First-principles data

Q: What does r2SCAN give for a sheet of TiWS2Se2 (remark: doubtful)?
A: The vacuum work function is 5.32 eV.

Q: What does PBE give for Cr₂TaNbN₂ (space group P4mm) (remark: doubtful)?
A: The directionally averaged bare plasma frequency is 5.655 eV, the intraband plasma frequency ωp (E ∥ ab) is 6.740 eV, the ωp ∥ c is 2.260 eV, the (ρλ)_avg over directions is 10.06 10⁻¹⁶ Ω m², the ρλ perpendicular to the c-axis is 7.250 10⁻¹⁶ Ω m² and the product of resistivity and electron mean free path along the c direction is 44.53 10⁻¹⁶ Ω m².

Task: estimate the PBE result for Ga₂FeMnF₁₀ (space group C2/m) ((001) in-plane biaxial strain of -1.5%).
Answer: largest Fe–ligand distance in the first coordination shell 1.922 Å and lattice strain Δd/d0 of the (001) planes 1.592 %

Q: What does LDA give for Ga2TeSe (space group P3m1) (at 6 GPa) (remark: doubtful: the gap is so narrow that the bands may be crossed or inverted)?
A: The computed bandgap is 0.08 eV.
In the lab, GaTe0.5Se0.5 (alloy, monoclinic, C2/m) shows a band gap of 1.8 eV (nanostructure, photoluminescence).

Task: estimate the PBEsol result for Ga2AsN (space group R3m).
Answer: density of states within about 0.2 eV of the Fermi energy 0.141 states/eV per atom

Q: What does PBE give for Mg₃BeO₄ (space group P3m1) (remark: doubtful: it includes the strain energy of another functional's geometry)?
A: The formation energy per atom is -2.55 eV per atom.

Q: What does PET-OMat-S (machine-learned potential) give for HfCe₂O₆ (space group Immm) (+2% uniaxial strain parallel to [100])?
A: The volume per atom is 12.7 Å^3/atom.

Task: estimate the PBE+D3(BJ) result for Sn3SiTe8 (space group P-3m1).
Answer: formation energy per atom -0.09 eV per atom

Q: What does PET-OMAD-S (machine-learned potential) give for w-BN (space group P63mc) (-3% biaxial strain in the (10-10) plane, other dimensions held)?
A: The lowest zone-center optical phonon frequency (negative if imaginary) is 432.6 cm-1.

Q: What does PET-OMAD-S (machine-learned potential) give for VHfN₂ (space group P6̄m2)?
A: The GH is 141.8 GPa, the VRH Young's modulus is 363.0 GPa, the elastic stiffness constant C11 is 488.5 GPa, the elastic stiffness constant C12 is 171.2 GPa, the elastic stiffness constant C13 is 157.8 GPa and the elastic stiffness constant C33 is 524.4 GPa.

Task: estimate the PBE result for PNbS₄ (space group I4̄).
Answer: volume per atom 27.5 Å^3/atom

Q: What does PBE0@PBE give for Al₂MgO₄ (space group Imma) ((010) in-plane biaxial strain of +1.2%)?
A: The computed bandgap is 6.89 eV.

Q: What does rev-vdW-DF2 give for MoSn2S6 (space group C2/m) (-2% uniaxial strain along [100])?
A: The density of states within about 0.2 eV of the Fermi energy is 0.457 states/eV per atom, the spin polarization near EF is 44.34 %, the highest spin magnetic moment among all atomic sites is 0.566 μB, the energy relative to the unstrained structure is 3.503 meV/atom and the σ (uniaxial, tension positive) is -2.487 GPa.

Task: estimate the LAK result for Ni₄FeDy (space group P6̄m2).
Answer: computed bandgap 0.00 eV

Q: What does PBE0@PBE give for Nb₂NaKO₆ (space group R3)?
A: The computed bandgap is 4.92 eV.

Task: estimate the PBEsol result for FeNi7 (space group Cmmm) (-1.2% uniaxial strain along [001]).
Answer: largest Fe–ligand distance in the first coordination shell 2.458 Å and avg. transverse strain εT 0.344 %

Q: What does SCAN give for MoTaCN (space group P6̄)?
A: The density of states within about 0.4 eV of the Fermi energy is 0.172 states/eV per atom.

Q: What does PET-OMAD-S (machine-learned potential) give for TaWO4 (space group Cmmm)?
A: The compression modulus is 277 GPa.

Task: estimate the PBEsol result for Nb₂YbO₆ (space group P4/mmm).
Answer: formation energy per atom -3.04 eV per atom

Q: What does r2SCAN give for Ni₃Zr₃Sb₄ (space group I4̄3d) (external pressure of 5 GPa)?
A: The volume per atom is 18.1 Å^3/atom.
In experiments on Ni3Zr3Sb4 (I-43d) at ambient pressure, the volume is 18.60 Å³/atom (295 K, diffraction).

Q: What does PBE give for NiFe (space group P4/nmm) (-2% biaxial strain in the (110) plane)?
A: The volume per atom is 11.2 Å^3/atom.
Experiment gives unstrained NiFe (P4/mmm) a volume of 11.49 Å³/atom (diffraction).

Q: What does r2SCAN give for Te (space group Pm3̄m)?
A: The volume per atom is 32.5 Å^3/atom.
As measured, Te (P3121) has a volume of 34.00 Å³/atom (diffraction).

Task: estimate the PBE result for InCuSe₂ (space group Pmn2₁) ((010) in-plane biaxial strain of +1%).
Answer: unit-cell parameter a 4.234 Å, lattice parameter b 8.301 Å, unit cell dimension c 5.901 Å, density 5.385 g cm⁻³, mean nearest-neighbour distance 2.500 Å and distance from selenium to the closest atom in its first coordination shell 2.445 Å
In experiments on unstrained InCuSe2 (chalcopyrite, I-42d), the density is 5.77 g/cm³.

Task: estimate the SevenNet-0 (machine-learned potential) result for AlY₄N₅ (space group I4/mmm) (remark: without LO-TO splitting).
Answer: ω_max(Γ) 758 cm-1